Within r²SCAN+rVV10, Cs2GeSb2 [No. 15] is found to have a density of 4.65 g/cm³, an energy above competing phases of 35 meV/atom and a cohesive energy of 2.70 eV/atom. Within r²SCAN+rVV10, lead(IV) oxide [No. 164] is found to have a shear modulus of 30 GPa and a Young's modulus of 78 GPa. Within DFT (r2SCAN), Hf5Ge2Si3O20 [No. 82] is found to have a bulk modulus of 249 GPa. Within r²SCAN+rVV10, SmCsS2 [No. 194] is found to have a density of 4.83 g/cm³ and an energy above competing phases of -156 meV/atom. Within the study of a defect (r²SCAN+rVV10, along one configuration coordinate), Zn substituting for Ga in GaSeI [No. 88] is found to have a width of the defect's emission band at half its height, at 300 K of 0.45 eV and a defect's Huang-Rhys factor of 48.2. AlInPd4 [No. 129] was studied in r²SCAN+rVV10, where its volume equals 15.2 Å³ per atom. ReMo7Mg23CuN32 [No. 8] was studied in r²SCANh, where its volume equals 12.7 Å³ per atom. ZrUN2 [No. 166] was studied in DFT-PBEsol, where its volume equals 12.8 Å³ per atom. Within r²SCAN+D4, 1T-tantalum diselenide [No. 164] is found to have a volume of 22.5 Å³ per atom. As measured, TaSe2 (P63/mmc) has a volume of 21.75 Å³/atom (diffraction). Within hybrid DFT (HSE06), AgLuOTe [No. 129] is found to have a calculated band gap of 1.79 eV. Ba4IrO7 [Pc] was studied in DFT (r2SCAN), where its volume equals 17.1 Å³ per atom. TaSr2O4 [No. 139] was studied in DFT (r2SCAN), where its volume equals 14.6 Å³ per atom.